Simulation summary

1. Si$_{2}$CO$_{6}$ (C2): DFT (LDA) electron effective mass m* 2.29 m_e
2. MnGaAlTe4, sheet: DFT-PBEsol (remark: doubtful) E$_{vac}$ − E$_{F}$ 4.0 eV
3. Co$_{3}$PdB$_{2}$ (cobalt palladium boride) (Fmm2): PET-OMat-S (machine-learned potential) frequency of the lowest Γ-point optical mode (negative values denote imaginary frequencies) -59.54 cm^-1
4. CeO$_{2}$ (cerium oxide) (I4$_{1}$/amd): DFT-PBE computed minimum direct band gap 1.815 eV; vs experiment: CeO2 (cubic fluorite, Fm-3m): smallest direct gap = 3.27 eV (powder, UV-vis absorption)
5. ordered Hg$_{0.5}$Zn$_{0.5}$Se (P3m1), ordered P3m1 structure with 38% unlike-atom pairs: PET-MAD-S 1.6 (machine-learned potential) elastic stiffness constant C$_{44}$ 17.22 GPa, maximum zone-centre vibrational frequency of the computational cell 225.5 cm^-1, ΔE relative to the P3m1 ordered structure (25% unlike pairs) -0.580 meV/atom
6. delta1-MoN: TPSS average volume per atom 10 Å^3/atom; vs experiment: MoN (P63mc): volume = 10.01 Å³/atom (diffraction)
7. ordered Ta$_{0.5}$Nb$_{0.5}$Ru$_{3}$ (P4/mmm), +0.75% uniaxial deformation along [100]: PW91 electronic density of states near the Fermi level (within about 0.2 eV) 1.166 states/eV per atom
8. ordered Ba$_{0.5}$Ca$_{0.5}$F$_{2}$ (R$\bar{3}$m): HSE06@PBE computed minimum direct band gap 8.816 eV
9. alpha-Si$_{3}$N$_{4}$, at 1.5 GPa: DFT-r2SCAN computed minimum direct band gap 5.340 eV; vs experiment: Si3N4 (P31c) at ambient pressure: optical gap = 5.6 eV (powder, diffuse reflectance edge)
10. rock salt LaS (Fm$\bar{3}$m): PBEsol+SOC electronic density of states near the Fermi level (within about 0.2 eV) 0.591 states/eV per atom, avg. Fermi velocity v$_{F}$ 6.737 10⁵ m/s
11. PbHgSe$_{2}$ (lead mercury selenide), 2D slab, biaxial in-plane strain ε = -1.5%: HSE03 computed energy band gap 1.0 eV
12. Ti-Nb-Cu-Al compound TiNbCu$_{4}$Al$_{2}$ (Pmm2): DFT-PBE electronic density of states near the Fermi level (within about 0.2 eV) 0.729 states/eV per atom